DFT results

With HSE06, we obtain for Cu₂AuAsSe₄ (I4̄2m) a cell volume per atom of 22.8 Å³/atom.

With SevenNet-l3i5 (machine-learned potential), we obtain for LiNbO3-type ZnSnO3 (R3c) (+1.5% uniaxial strain along [0001]) a cell volume per atom of 11.8 Å³/atom.

Calculations on PdAuIn₂ (P4/mmm) (at 5 GPa) with SevenNet-l3i5 (machine-learned potential) (remark: doubtful: it relaxed to a cell whose proportions differ from the given one's by over 8%) yield a cell volume per atom of 18.6 Å³/atom.

With PET-OMAD-S (machine-learned potential), we obtain for Ca₃Se₂Te (P3̄m1) (at 3 GPa) a cell volume per atom of 25.6 Å³/atom.

Calculations on AgAuSnO₂ (C2/c) with MACE-MPA-0 (machine-learned potential) yield a cell volume per atom of 17.5 Å³/atom.

Calculations on Cu2ScAlSe4 (I-42m) (+1% biaxial strain in the (001) plane) with BLYP yield a cell volume per atom of 25.0 Å³/atom.

Calculations on CaGa₂S₂Te₂ (C2) with HSE06 yield a cell volume per atom of 29.3 Å³/atom.

Calculations on Pb₃Sn₂S₄Se (R3m) (+1.6% biaxial strain in the (0001) plane) with PBEsol yield a cell volume per atom of 25.7 Å³/atom.

With r2SCAN+rVV10, we obtain for Mn3Pb (P63/mmc) a cell volume per atom of 17.7 Å³/atom.

Calculations on B₂PAs (P4̄m2) with PBEsol yield a cell volume per atom of 12.6 Å³/atom.

With HISS, we obtain for Ag₃AlGa₂O₆ (C2/m) a cell volume per atom of 11.5 Å³/atom.

Calculations on NaAuPbTe₂ (P2/c) with PBEsol yield a cell volume per atom of 31.2 Å³/atom.

Calculations on LaMn₂Ge₂N (Cmmm) (-1% biaxial strain in the (001) plane) with PBEsol yield a cell volume per atom of 14.5 Å³/atom.

With r2SCAN+rVV10, we obtain for IrCuGa₄ (P4/mmm) a cell volume per atom of 16.3 Å³/atom.

Calculations on Ba₂Ca₆ZnAg₃ (I4mm) with r2SCAN yield a cell volume per atom of 33.5 Å³/atom.

Calculations on Sb₂S₂Se (R3̄m) with r2SCAN+D3(BJ) yield a cell volume per atom of 25.2 Å³/atom.

Calculations on In₄NPAs₂ (P3m1) with HSE06 yield a cell volume per atom of 24.3 Å³/atom.

With HSE06, we obtain for Si₄GeSn₃ (P4̄3m) a cell volume per atom of 25.6 Å³/atom.

With r2SCAN, we obtain for TiNbPt₆ (P4/mmm) a cell volume per atom of 15.4 Å³/atom.

Calculations on Pd₂Ag₃ (C2/m) with EAM (force field) yield a cell volume per atom of 15.9 Å³/atom.

Calculations on gamma-P₃N₅ (-1% uniaxial strain along [100]) with PBEsol yield a cell volume per atom of 9.3 Å³/atom. When unstrained P3N5 (Imm2) is measured, the volume is 9.25 Å³/atom (diffraction).

Calculations on RbMg₄P₂Bi (R3̄m) with PET-MAD-S 1.6 (machine-learned potential) yield a cell volume per atom of 27.2 Å³/atom.

Calculations on Hf₂Ag (I4/mmm) with BEEF-vdW yield a cell volume per atom of 20.9 Å³/atom.

With PBEsol, we obtain for Hf2ZrTi3N6 (C2/m) a cell volume per atom of 10.5 Å³/atom.

Calculations on TeO₂ (C2) (+1.5% biaxial strain in the (100) plane) with r2SCAN yield a cell volume per atom of 16.1 Å³/atom. In the lab, unstrained TeO2 (P41212) shows a volume of 14.66 Å³/atom (diffraction).

With SCAN+rVV10, we obtain for Pb₂CdSnSe₄ (R3m) a cell volume per atom of 26.8 Å³/atom.

With HSE06, we obtain for Ga2SSe2 (Imm2) a cell volume per atom of 24.6 Å³/atom.

Calculations on La4Te2Se2HF3 (Cm) with PET-MAD-S 1.6 (machine-learned potential) yield a cell volume per atom of 22.6 Å³/atom.

With PBEsol, we obtain for YAu2Ge2 (I4/mmm) (at 9 GPa) a cell volume per atom of 18.0 Å³/atom.

Calculations on VNb₃ (P4/mmm) with HSE12 yield a cell volume per atom of 16.7 Å³/atom.

Calculations on kesterite Cu₂ZnSnSe₄ (-3% uniaxial strain along [001]) with r2SCAN+D3(BJ) yield a cell volume per atom of 22.5 Å³/atom. As measured, unstrained Cu2ZnSnSe4 (I-42m) has a volume of 22.93 Å³/atom (diffraction).

Calculations on Nb₃CuAg (I4mm) with PBEsol (remark: doubtful: it relaxed to a cell whose proportions differ from the given one's by over 8%) yield a cell volume per atom of 16.3 Å³/atom.